Computed values

compound, symmetry, case, experiment, theory, remark, result
Ga6P2As3Sb, Pmm2, "Cd-for-Ga substitution (Cd_Ga) (site 1 of 4), 1 in 12", -, WC, doubtful: it includes the strain energy of another functional's geometry, ΔE_sub 1.0 eV
Cd2STe, I-42d, -, -, r²SCAN, -, bulk modulus B0 49 GPa
MgAcReO6, P312, "neutral Re self-interstitial (Re_i), 27-atom cell, from the pure elements", -, TM, doubtful: it includes the strain energy of another functional's geometry, defect formation enthalpy ΔHf 1.8 eV
gurimite (barium orthovanadate), -, -, "band gap = 3.8 eV (powder, diffuse reflectance)", r²SCAN, -, calculated widest DOS gap near the Fermi level EF 4.146 eV; calculated E_gap (HOMO-LUMO) 4.146 eV
In5Ga2As2Sb5, Cm, -, -, rMS-RPBEl, -, density of states within about 0.4 eV of the Fermi energy 0.059 states/eV per atom
RuCoNiCu2Al5, Amm2, -, -, GGA-PBEsol, -, total magnetic moment per atom 0.0 Bohr magnetons per atom
zinc-blende GaN, F-43m, "Ni substituting for Ga, 1 in 16", "undoped GaN (zincblende, F-43m): band gap = 3.3 eV (0 K, direct)", HSE, -, calculated widest DOS gap near the Fermi level EF 2.345 eV; calculated E_gap (HOMO-LUMO) 2.345 eV; total magnetic moment per cell 3 μB; largest on-site spin moment 1.892 μB
CsAcTe2, R-3m, "Sb-for-Te substitution (Sb_Te), 12.5% Sb", -, HSE, -, total magnetic moment per cell 1 μB; largest on-site spin moment 0.450 μB